Simulation summary

According to DFT-PBEsol, Y4MgZnS8 (F-43m, #216) has an atomic volume of 23 A^3/atom.

At the SevenNet-l3i5 (machine-learned potential) level, NiAg (Pm-3m, #221) shows an atomic volume of 15 A^3/atom.

According to revPBE+D3, GaAlN2 (R-3m, #166) (+2% biaxial strain in the (0001) plane) has an atomic volume of 9 A^3/atom.

At the DFT (LDA) level, GeSiCSn (R3m) (+1% uniaxial strain along [0001]) shows an atomic volume of 18 A^3/atom.

According to PET-MAD-S 1.6 (machine-learned potential), Ga2NP (P3m1, #156) (+1.2% uniaxial strain along [0001]) has an atomic volume of 16 A^3/atom.

At the DFT-PBEsol level, NiFe (R-3m) (+1% uniaxial strain along [11-20]) shows an atomic volume of 11 A^3/atom. As measured, unstrained NiFe (P4/mmm) has a volume of 11.49 Å³/atom (diffraction).

According to DFT-PBEsol, Y3Au4 (R-3, #148) has an atomic volume of 22 A^3/atom.

At the DFT-PBEsol level, Sr6CN2S (P4/mmm, #123) shows an atomic volume of 24 A^3/atom.

According to Stillinger-Weber (force field), Zn5S2Se3 (I-4m2, #119) (+1% biaxial strain in the (100) plane) has an atomic volume of 22 A^3/atom.

According to DFT (LDA), NbMoN2 (P-3m1) (at 10 GPa) has an atomic volume of 10 A^3/atom.

At the DFT-PBEsol level, HfTi5N6 (C2/m, #12) (+1.6% uniaxial strain along [100]) shows an atomic volume of 10 A^3/atom.

According to DFT-PBE, LaCo9Si4 (I4/mcm, #140) has an atomic volume of 12 A^3/atom.

According to MACE-MPA-0 (machine-learned potential), LiCoAl2 (Fm-3m, #225) has an atomic volume of 12 A^3/atom.

According to TPSS, Al2AsSb (P4/mmm, #123) (at 4 GPa) has an atomic volume of 20 A^3/atom.

At the DFT-PBEsol level, CoFe2O4 (Fd-3m, #227) (at 5 GPa) shows an atomic volume of 9 A^3/atom.

At the DFT-r2SCAN level, Y4As2O3 (P-6m2, #187) shows an atomic volume of 19 A^3/atom.

At the rev-vdW-DF2 level, CuSnO2 (P4mm, #99) shows an atomic volume of 16 A^3/atom.

According to DFT-PBEsol, CoPt3Al6 (P3m1, #156) (+0.8% biaxial strain in the (0001) plane) has an atomic volume of 15 A^3/atom.

According to SevenNet-l3i5 (machine-learned potential), Ca2In3As3 (P4mm, #99) has an atomic volume of 26 A^3/atom.

According to PET-MAD-S 1.6 (machine-learned potential), AgInCuSn (Pm, #6) (-2.4% biaxial strain in the (001) plane) has an atomic volume of 20 A^3/atom.

According to DFT-r2SCAN, NaY2FeO6 (R-3) (+1.5% uniaxial strain along [0001]) has an atomic volume of 12 A^3/atom.

According to PET-OMat-S (machine-learned potential), MgZnO2 (P3m1, #156) (-1% biaxial strain in the (0001) plane) has an atomic volume of 12 A^3/atom.

At the DFT-PBE level, RhCu3 (Cmme) shows an atomic volume of 13 A^3/atom.

According to DFT-PBE, Ta (Im-3m, #229) has an atomic volume of 18 A^3/atom. In the lab, it shows a volume of 18.01 Å³/atom (diffraction).